DFT (r2SCAN) predicts that TaW2Ru [Pm] has an enthalpy of formation of 0.00 eV per atom.

rev-vdW-DF2 gives LaLuS2 [#123] a volume of 22.4 Å³ per atom.

WC predicts that AlIn5N3P3 [#156] has a D(E) averaged from about 0.4 eV below to about 0.4 eV above E_F of 0.068 states/eV per atom.

DFT (PBEsol) predicts that AlLa2Si [#38] has a volume of 26.3 Å³ per atom.

DFT (PBEsol) gives AlBAs2 [R3m] (+2% biaxial strain in the (0001) plane) a volume of 18.8 Å³ per atom.

vdW-DF gives SrZnO2 [R-3m] (-2% biaxial strain in the (10-10) plane) an elastic strain energy of 6.662 meV atom⁻¹ and an average in-plane stress (tensile positive) of -2.712 GPa.

DFT (r2SCAN) gives Mg5Y [Cmmm] (+1.2% shear strain between [001] and [100]) a lowest optical-branch frequency at the BZ center (negative for an imaginary mode) of 140.3 cm^-1.

Experimentally, AlGa2N3 (alloy, P63mc) has a band gap of 4.09 eV (film, photoluminescence peak). DFT (PBEsol) gives AlGa2N3 [#119] (+1.6% [110] uniaxial strain, lateral dimensions fixed) a theoretical minimum direct band gap of 2.273 eV.

DFT (r2SCAN) gives C2GaV3 [#194] a resistivity ρ at 300 K of 28.6 micro-ohm cm.

hybrid DFT (HSE06) gives Mo2Si8VW [#123] a volume of 13.1 Å³ per atom.

r²SCAN+rVV10 predicts that MoWSe2Te2 [P3m1] has a mass per unit volume of 8.338 g/cm3, a nearest-neighbor distance averaged over all atoms of 2.601 Å, a length of lattice vector a of 3.419 Å, a unit cell dimension c of 13.63 Å and an average Mo-site bond length (6 nearest neighbors) of 2.627 Å.

DFT (PBEsol) predicts that Ba2FeO2F2 [I4/mmm] (remark: without LO-TO splitting) has a top zone-centre optical mode of 404 cm^-1.

rev-vdW-DF2 predicts that body-centered cubic selenium hexafluoride (remark: without LO-TO splitting) has a top zone-centre optical mode of 685 cm^-1.

DFT (PBEsol) gives TiSe2 (titanium diselenide) [#60] (biaxially strained by -2.4% in the (001) plane, cell otherwise fixed) an elastic strain energy of 12.46 meV atom⁻¹ and an average in-plane stress (tensile positive) of -4.209 GPa.

hybrid DFT (HSE06) gives HfZrPb [P4/nmm] a volume of 23.5 Å³ per atom.

hybrid DFT (HSE06) gives BaCu2Pt2 [#139] a volume of 20.1 Å³ per atom.

DFT (PBEsol) gives Li4RaSb2 [#166] (biaxially strained by +1% in the (0001) plane, cell otherwise fixed) an elastic strain energy of 1.251 meV atom⁻¹ and an average in-plane stress (tensile positive) of 0.787 GPa.

PET-OMat-S+D3(BJ) (machine-learned potential) gives KAg2PTe4 [I-42m] (remark: doubtful: it relaxed to a cell whose proportions differ from the given one's by over 8%) a lowest optical-branch frequency at the BZ center (negative for an imaginary mode) of -38.46 cm^-1.

AM05 gives AlScZr [#107] a theoretical bandgap of 0.00 eV.

DFT (PBEsol) gives AgCuLa2 [#38] an enthalpy of formation of -0.15 eV per atom.

r²SCAN+D3(BJ)-ATM gives Ca2O8Sn3 [#12] an average ε_∞ of 3.442 and a static refractive index n(0) averaged over directions of 1.855.

DFT (PBEsol) predicts that Bi2O2Se (bismuth oxyselenide) [#139] (biaxially strained by +3% in the (100) plane, cell otherwise fixed) has a lowest optical-branch frequency at the BZ center (negative for an imaginary mode) of -41.66 cm^-1.

rSCAN gives hexagonal-diamond Ge [P63/mmc] (+1.5% shear strain between [0001] and [11-20]) an elastic strain energy of 0.713 meV atom⁻¹ and a τ_shear of 0.661 GPa.

AK13 gives ordered BeZn0.5Hg0.5S2 [#111] (ε_biax = -0.5% in the (001) plane) an average ε_∞ of 5.322, a static refractive index n(0) averaged over directions of 2.307 and an optical birefringence (extraordinary minus ordinary) of 0.072.